First-principles data

NiCo<sub>3</sub>Si<sub>8</sub> (space group #166) / PET-OMat-S (machine-learned potential) / E<sub>f</sub>: -0.44 eV atom⁻¹
HfSi7C8 (space group P3m1) / MACE-MPA-0 (machine-learned potential) / E<sub>f</sub>: -0.17 eV atom⁻¹
Cu2NiF4 (space group Imma) / PBE+U / E<sub>f</sub>: -1.57 eV atom⁻¹
Al<sub>4</sub>YN<sub>5</sub> (space group #71) / PET-OMAD-S (machine-learned potential) / E<sub>f</sub>: -1.28 eV atom⁻¹
ScGeSbTe<sub>4</sub> (space group #119) / GGA-PBE (remark: doubtful: it includes the strain energy of another functional's geometry) / E<sub>f</sub>: -0.38 eV atom⁻¹
GaIn<sub>2</sub>As<sub>3</sub> (space group #156) / r²SCAN (remark: doubtful: it includes the strain energy of another functional's geometry) / E<sub>f</sub>: -0.39 eV atom⁻¹
ordered AlP<sub>0.75</sub>As<sub>0.25</sub> (space group #8) / SCAN (remark: doubtful: it includes the strain energy of another functional's geometry) / E<sub>f</sub>: -0.71 eV atom⁻¹
vacancy-ordered double perovskite rubidium hexachlorostannate / r²SCAN / E<sub>f</sub>: -1.74 eV atom⁻¹; vs measured: formation enthalpy = -1529 kJ/mol (powder, 298 K, solution calorimetry)
AuH4CoO4 (space group P-1) / r2SCAN+rVV10 (remark: doubtful: it includes the strain energy of another functional's geometry) / E<sub>f</sub>: -0.86 eV atom⁻¹
LuAl3O6 (space group R3) / r²SCAN / E<sub>f</sub>: -3.37 eV atom⁻¹
Cu<sub>3</sub>Te<sub>2</sub>Se (space group #187) / GGA-PBEsol / E<sub>f</sub>: 0.02 eV atom⁻¹
HfWO5 (space group Pmm2) / WC / E<sub>f</sub>: -2.66 eV atom⁻¹
Sn<sub>3</sub>CaBa<sub>2</sub>O<sub>9</sub> (space group #65) / r²SCAN (remark: doubtful: it includes the strain energy of another functional's geometry) / E<sub>f</sub>: -2.42 eV atom⁻¹
TiFe<sub>2</sub>CaO<sub>6</sub> (space group #146) / TPSS (remark: doubtful: it includes the strain energy of another functional's geometry) / E<sub>f</sub>: -2.18 eV atom⁻¹
SnMoSe4 (space group P3m1) / r²SCAN (remark: doubtful: it includes the strain energy of another functional's geometry) / E<sub>f</sub>: -0.35 eV atom⁻¹
HfZr2SiN4 (space group Pmm2) / r²SCAN / E<sub>f</sub>: -1.35 eV atom⁻¹
Pb<sub>2</sub>CaSrO<sub>6</sub> (space group #123) / GGA-PBE / E<sub>f</sub>: -1.52 eV atom⁻¹
MgZn6O7 (space group Imm2) / r2SCAN+D4 (remark: doubtful: it includes the strain energy of another functional's geometry) / E<sub>f</sub>: -1.86 eV atom⁻¹
Mo<sub>2</sub>ZrHfN<sub>4</sub> (space group #8) / PET-OMat-S (machine-learned potential) / E<sub>f</sub>: -1.04 eV atom⁻¹
6H-silicon carbide (space group #186), relaxed from P63mc / GGA-PBEsol / E<sub>f</sub>: -0.27 eV atom⁻¹; vs measured: formation enthalpy = -65.2 kJ/mol (6H, 298 K)
SnPbPAs (space group #160) / GGA-PBE / E<sub>f</sub>: 0.15 eV atom⁻¹
Al<sub>2</sub>CuAgNi<sub>2</sub> (space group #38) / MACE-MPA-0 (machine-learned potential) / E<sub>f</sub>: -0.13 eV atom⁻¹
YRbTe<sub>2</sub> (space group #194) / GGA-PBE (remark: doubtful: it includes the strain energy of another functional's geometry) / E<sub>f</sub>: -1.40 eV atom⁻¹
CdPb<sub>3</sub>Se<sub>4</sub> (space group #166) / PET-OMat-S (machine-learned potential) / E<sub>f</sub>: -0.54 eV atom⁻¹
SnSi4C3Ge2 (space group P3m1) / MACE-MPA-0 (machine-learned potential) / E<sub>f</sub>: 0.05 eV atom⁻¹
In<sub>6</sub>As<sub>2</sub>PSb<sub>3</sub> (space group #157) / r²SCAN / E<sub>f</sub>: -0.27 eV atom⁻¹
L21 SnCuNi<sub>2</sub> / PET-OMat-S (machine-learned potential) / E<sub>f</sub>: -0.14 eV atom⁻¹
Bi<sub>2</sub>LiKO<sub>6</sub> (space group #155) / MACE-MPA-0 (machine-learned potential) / E<sub>f</sub>: -1.24 eV atom⁻¹
Ni<sub>3</sub>Pt (space group #12), ferromagnetic / RPBE / E<sub>f</sub>: -0.05 eV atom⁻¹
TiHfCN (space group #160) / SCAN (remark: doubtful: it includes the strain energy of another functional's geometry) / E<sub>f</sub>: -1.54 eV atom⁻¹
VCs<sub>6</sub>SiF<sub>14</sub> (space group #65) / PBE+U / E<sub>f</sub>: -3.25 eV atom⁻¹
In4AlSb5 (space group Imm2) / PET-OMAD-S (machine-learned potential) / E<sub>f</sub>: -0.08 eV atom⁻¹